crystal & space group & system & method & remark & atomic volume [Å3/atom] & observed \\
\hline
trigonal SnGe$_{2}$Se$_{3}$ & P3m1, #156 & - & PET-MAD-S 1.6 (machine-learned potential) & doubtful: it relaxed to a cell whose proportions differ from the given one's by over 8% & 25.3 & - \\
tetragonal LiInO & P4/mmm, #123 & under an applied pressure of 10 GPa & PET-MAD-S 1.6 (machine-learned potential) & - & 12.0 & - \\
monoclinic Ge$_{2}$Sb$_{2}$Te$_{5}$ (GST) & Cm, #8 & under uniaxial strain of +1.2% in the [001] direction & PET-OMat-S (machine-learned potential) & - & 32.5 & - \\
trigonal NbZrHfN$_{3}$ & P3m1, #156 & - & PET-OMAD-S (machine-learned potential) & - & 11.2 & - \\
tetragonal ordered W$_{0.75}$Mo$_{0.25}$O$_{3}$ & P4, #75 & - & MACE-MPA-0 (machine-learned potential) & - & 14.4 & - \\
monoclinic VMnSi$_{2}$ & P2$_{1}$, #4 & under uniaxial strain of -2.4% in the [010] direction & DFT (PBEsol) & - & 11.9 & - \\
tetragonal Ag$_{2}$ZnSnS$_{4}$ (silver zinc tin sulfide) & I$\bar{4}$2m, #121 & - & SevenNet-0 (machine-learned potential) & - & 23.7 & - \\
orthorhombic VCdCuO$_{4}$ & Cmcm, #63 & - & PBE+U & - & 13.2 & volume = 12.72 Å³/atom (diffraction) \\
Heusler Co$_{2}$FeGe & - & - & DFT (PBE) & - & 11.8 & - \\
monoclinic TiSi$_{3}$O$_{8}$ & C2/m, #12 & - & DFT (PBE) & - & 8.7 & - \\
monoclinic ZnHg$_{2}$Te$_{3}$ & C2, #5 & biaxial ε$_{∥}$ = -1%, (100) plane & PET-OMat-S (machine-learned potential) & - & 31.3 & - \\
HfCoNiSi2 & I-4m2 & - & DFT (PBEsol) & - & 13.2 & - \\
monoclinic HfSi$_{3}$O$_{8}$ & C2, #5 & - & optB88-vdW & - & 15.6 & - \\
low-temperature argyrodite SnAg$_{8}$Se$_{6}$ & - & - & PET-OMAD-S (machine-learned potential) & - & 22.0 & volume = 22.80 Å³/atom (diffraction) \\
NaCl-type zinc selenide & - & - & PBE+D3(BJ) & - & 18.4 & ZnSe (F-43m): volume = 22.76 Å³/atom (diffraction) \\
Bi2Te & P4/nmm & at 1 GPa & PBE+D3(BJ) & - & 29.4 & - \\
KRbAl2Ge2O8 & P3 & - & SevenNet-0 (machine-learned potential) & - & 16.3 & - \\
orthorhombic SnSi$_{11}$ & C222, #21 & - & DFT (PBEsol) & - & 16.0 & - \\
K3LiZn2S4 & Imm2 & at 5 GPa & CHGNet 0.3.0+D3(BJ) (machine-learned potential) & - & 20.0 & - \\
A15 trichromium silicide & - & biaxial ε$_{∥}$ = +2%, (110) plane & DFT (PBEsol) & - & 11.4 & unstrained Cr3Si (Pm-3n): volume = 11.81 Å³/atom (diffraction) \\
hexagonal CuBa$_{2}$Te$_{3}$ & P$\bar{6}$, #174 & under an applied pressure of 6 GPa & DFT (PBE) & - & 36.6 & - \\
orthorhombic YGaLuN$_{3}$ & Imm2, #44 & under an applied pressure of 12 GPa & DFT (PBE) & - & 12.1 & - \\
B1 cadmium sulfide & - & - & r2SCAN meta-GGA & - & 20.3 & CdS (F-43m): volume = 24.81 Å³/atom (diffraction) \\
rhombohedral TiMg$_{2}$GeO$_{6}$ & R3, #146 & biaxial ε$_{∥}$ = -1%, (0001) plane & DFT-LDA & - & 9.6 & - \\